Calculated properties

| Formula | Space group | Functional | Result | measured |
|---|---|---|---|---|
| fcc Cu | - | OFR2 | longitudinal sound velocity 5.10 km/s; transverse sound velocity 2.52 km/s; Debye temperature 369 K | longitudinal speed of sound = 5.01 km/s (approximate), transverse speed of sound = 2.325 km/s (polycrystal, 295 K), Debye temperature = 315 K (fcc) |
| CsGdZnTe3 | Cmcm | RPBE | spin magnetic moment of Gd 6.90 Bohr magnetons | - |